cubic V$_4$SiSe$_8$ (space group F$\bar{4}$3m) by hybrid DFT (HSE06) → total magnetic moment per atom 0.36 μB/atom
Na2NiBr5 (space group I4mm) by PBE0 → total magnetic moment per atom 0.12 μB/atom
monoclinic CoNiCu$_{10}$ (space group C2/m) by mBEEF → total magnetic moment per atom 0.16 μB/atom
tetragonal Co$_2$FePd$_5$ (space group I4/mmm) by WC → total magnetic moment per atom 1.09 μB/atom
tetragonal Ti$_3$WAu$_2$ (space group P4/mmm) by DFT (LDA) (remark: doubtful) → total magnetic moment per atom 0.00 μB/atom
orthorhombic AlCoRhNi (space group Pmmm) by optB88-vdW → total magnetic moment per atom 0.43 μB/atom
tetragonal FePd$_2$Pt (space group P4/mmm) by r2SCAN+rVV10 → total magnetic moment per atom 1.15 μB/atom
rhombohedral Cu$_2$MoBr$_6$ (space group R$\bar{3}$) by rVV10+SOC → total magnetic moment per atom 0.22 μB/atom
L12 FePd3 (space group Pm-3m), +1.5% biaxial strain in the (110) plane by WC → total magnetic moment per atom 1.07 μB/atom [expt.: unstrained FePd3 (Pm-3m): saturation moment per atom 1.1 μB (magnetic induction)]
tetragonal MnCuSe$_2$ (space group P$\bar{4}$m2) by r2SCAN+rVV10 → total magnetic moment per atom 1.00 μB/atom
MnIrCoGe (space group F-43m), at 3 GPa by r2SCAN-L → total magnetic moment per atom 1.25 μB/atom
tetragonal NiZn$_4$Cu$_2$ (space group I4/mmm), on the lattice of NiAu4Cu2 by vdW-DF-cx → total magnetic moment per atom 0.00 μB/atom